Simulation summary

HgCdSTe (R3m, rhombohedral), -0.75% (10-10) biaxial strain by Stillinger-Weber (force field) -> volume 28.7 Å³/atom
Ga3AlN4 (P3m1), at 5 GPa by PET-MAD-S 1.6 (machine-learned potential) -> volume 10.9 Å³/atom
m-zirconia, +1.6% (100) biaxial strain by PET-MAD-S 1.6 (machine-learned potential) -> volume 12.0 Å³/atom; vs lab value: unstrained ZrO2 (P21/c): volume = 11.88 Å³/atom (diffraction)
SiSn (F-43m, cubic) by PET-MAD-S 1.6 (machine-learned potential) -> volume 27.4 Å³/atom
Li2F (P-3m1, trigonal) by PBEsol -> volume 11.8 Å³/atom
NbP (I41md), +0.8% biaxial strain in the (001) plane by PBE -> volume 16.3 Å³/atom
cubic barium zirconate (Pm-3m, cubic) by RPBE -> volume 15.6 Å³/atom; vs lab value: volume = 14.73 Å³/atom (diffraction)
Zn3HgTe4 (P-43m, cubic), chemically ordered, P-43m by Stillinger-Weber (force field) -> volume 29.6 Å³/atom
AuAgSn2 (P3m1) by SevenNet-l3i5 (machine-learned potential) -> volume 23.9 Å³/atom
ScAlO3 (scandium aluminate) (R3, rhombohedral) by PBEsol -> volume 10.0 Å³/atom; vs lab value: ScAlO3 (Pnma): volume = 9.30 Å³/atom (283 K, diffraction)
ScIn2AlO6 (Cm, monoclinic), uniaxial strain ∥ [100]: +0.5% by MACE-MPA-0 (machine-learned potential) -> volume 13.1 Å³/atom
Pb2ZrGeO6 (Amm2, orthorhombic) by PBEsol -> volume 13.5 Å³/atom
In2LiGe (F-43m, cubic) by PET-OMAD-S (machine-learned potential) -> volume 21.4 Å³/atom
InAlN2 (R-3m, rhombohedral) by PET-OMAD-S (machine-learned potential) -> volume 10.4 Å³/atom
wurtzite boron phosphide by LDA -> volume 11.6 Å³/atom; vs lab value: BP (F-43m): volume = 11.77 Å³/atom (diffraction)
EuNi5P3 (Cmcm, orthorhombic) by PBE+U -> volume 13.5 Å³/atom
HfZrO4 (HZO) (P-4m2, tetragonal) by PBE -> volume 11.4 Å³/atom
La2YAl3O9 (Cmmm, orthorhombic) by PBE -> volume 10.8 Å³/atom
AlB2-type MgB2 (P6/mmm) by PW91 -> volume 9.6 Å³/atom; vs lab value: volume = 9.68 Å³/atom (diffraction)
HfSnSe4 (P-3m1, trigonal), 1.5 GPa by rev-vdW-DF2 -> volume 25.2 Å³/atom
tetragonal gamma-lithium aluminate, -1.6% (001) biaxial strain by PBE -> volume 10.7 Å³/atom; vs lab value: unstrained LiAlO2 (P41212): volume = 10.52 Å³/atom (diffraction)
Pb8SSe4Te3 (Pm, monoclinic) by rev-vdW-DF2 -> volume 31.2 Å³/atom
MnFeTe2 (P-3m1) by PBEsol -> volume 18.7 Å³/atom
NbWMoS6 (Cm), -1.5% biaxial strain in the (010) plane by r2SCAN+D3(BJ) -> volume 17.7 Å³/atom
ZrSiO4 (zirconium silicate) (Pmma, orthorhombic) by r2SCAN -> volume 23.0 Å³/atom; vs lab value: ZrSiO4 (I41/amd): volume = 10.97 Å³/atom (diffraction)
TiWS3Se (P3m1, trigonal) by LDA -> volume 17.9 Å³/atom
GaAl2 (I4/mmm, tetragonal) by PBEsol -> volume 16.6 Å³/atom
Ru2NiSi6 (I4/mmm, tetragonal) by PBE -> volume 14.6 Å³/atom
CaMoS2Cl (I-4m2, tetragonal), uniaxial strain ∥ [100]: +3% by PET-OMAD-S (machine-learned potential) -> volume 23.7 Å³/atom
Sn2C3Si3 (P3m1) by PET-OMAD-S (machine-learned potential) -> volume 16.9 Å³/atom
Sc2AlInN4 (Imma), at 3 GPa by PBEsol -> volume 10.7 Å³/atom
ZrMnP (Pnma, orthorhombic) by PBE -> volume 14.6 Å³/atom